Formula; Space group; System; Theory; Remark; Result; measured
Ti2IrRhSb2; P-4m2, tetragonal; -; DFT (PBEsol); -; "G_Hill 64.47 GPa; VRH Young's modulus 171.1 GPa; maximum phonon frequency at Γ (simulation cell) 280.7 cm⁻¹; formation energy referenced to the F-43m phases of TiRhSb and TiIrSb 0.001 meV/atom; Poisson's ratio ν_H in the Hill approximation 0.327; isotropic aggregate V_P 5.180 km/s"; -
LaLuV2O8; I-4m2; -; r²SCAN+D3(BJ)-ATM; -; static relative permittivity 12.4; -
2H-SiC; -; starting from the wurtzite structure; PET-OMAD-S (machine-learned potential); without LO-TO splitting; top zone-centre optical mode 839 cm⁻¹; SiC (3-layer polytype, F-43m): highest zone-centre phonon = 795 cm⁻¹ (Raman)
CsCl-type RhIn; -; -3% biaxial strain parallel to (001), zero out-of-plane strain; HSE03; without LO-TO splitting; top zone-centre optical mode 206 cm⁻¹; -